Simulation summary

Compound & Symmetry & System & Theory & Result & measured \\
\hline
monoclinic alumina (Al2O3) & Cm & - & HSE06 & calculated direct band gap 5.72 eV & Al2O3 (hR10, R-3c): band gap 8.7 eV (ceramic, >99% purity) \\
orthorhombic ZnMoSeO6 & P2_12_12 & - & r2SCAN+rVV10 & calculated direct band gap 3.58 eV & - \\
rutile titanium dioxide & - & - & HSE06+D3 & calculated direct band gap 3.47 eV; theoretical density 4.38 g/cm3; energy relative to competing phases 6 meV/atom & smallest direct gap 3.2 eV (rutile), density 4.26 g/cm³ (rutile, white pigment) \\
tetragonal mercuric bromide (HgBr2) & I4/mmm & - & HSE06 & calculated direct band gap 3.74 eV & HgBr2 (Cmc21): band gap 3.5 eV \\
Lu3Ga5O12 & Ia-3d & - & HSE06 & calculated direct band gap 5.26 eV & optical gap 5.53 eV (295 K, absorption onset) \\
monoclinic AgGa2Si2AsP4 & P2_1 & - & HSE06 & calculated direct band gap 2.16 eV; calculated E_gap with SO coupling 1.79 eV & - \\
cubic mercuric fluoride (HgF2) & Fm-3m & - & HSE06 & calculated direct band gap 2.90 eV & - \\
orthorhombic FeOsSi4 & Cmce & - & HSE06 & calculated direct band gap 1.30 eV & - \\
monoclinic Zn4Sb7AsO16 & Pm & - & HSE06 & calculated direct band gap 3.56 eV & - \\
trigonal BiCu2BS4 & P3_121 & - & HSE06 & calculated direct band gap 1.62 eV & - \\
alpha-GaO(OH) & Pnma & no spin & r2SCAN+U & calculated direct band gap 4.38 eV & GaO(OH) (α, Pnma): optical gap 5.27 eV (direct allowed transition, sol-gel dip-coated film on quartz, UV-VIS absorption) \\
CuPtCl4 & Pbam & - & HSE06 & calculated direct band gap 2.34 eV & - \\
rhombohedral Li3(O2)F & R-3m & - & HSE06 & calculated direct band gap 4.76 eV & - \\
double perovskite Ca2AlTaO6 & - & - & HSE06 & calculated direct band gap 5.97 eV & - \\
tetragonal Ag2MgSnTe4 & I-4 & - & HSE06 & calculated direct band gap 1.09 eV & - \\
orthorhombic ordered Mg0.5Zn0.5O & Pna2_1 & - & HSE06 & calculated direct band gap 3.89 eV & Mg0.5Zn0.5O (alloy, P63mc): band gap 4.5 eV (film) \\